DFT results

Compound; Symmetry; lab value; Functional; Remark; Volume [Å³/atom]
orthorhombic PtSi; Pnma; volume = 14.79 Å³/atom (diffraction); optB88-vdW; -; 16
Cl1 I1; P2_1/c, monoclinic; volume = 35.72 Å³/atom (diffraction); revPBE; it relaxed far from the starting structure; 73
diaspore (AlO(OH)); Pnma; volume = 7.37 Å³/atom (diffraction); r2SCAN0; -; 7
Co3 Nb1; P6_3mc, hexagonal; -; r2SCAN+D3; -; 12
Au2 Nb1; P6/mmm, hexagonal; volume = 16.69 Å³/atom (diffraction); r²SCAN; -; 17
Heusler Ni2HfAl; -; -; r²SCAN; -; 14
A15 Nb3Ir; -; volume = 16.92 Å³/atom (diffraction); revPBE+D3; -; 16
Ru2 Si1 Ti1; Fm-3m, cubic; -; PET-MAD (a learned potential that was trained on r2SCAN), at its own relaxed structure and not DFT's; -; 13
B1 C1 Mo2; Cmcm, orthorhombic; -; optB86b-vdW; -; 10
ZrSeS; P3m1; -; RPBE; it relaxed far from the starting structure; 33
O8 Te3 Zr1; Ia-3, cubic; volume = 15.06 Å³/atom (293 K, diffraction); PBE0; -; 16
C15 LaRu2; Fd-3m; volume = 19.10 Å³/atom (diffraction); rVV10; -; 20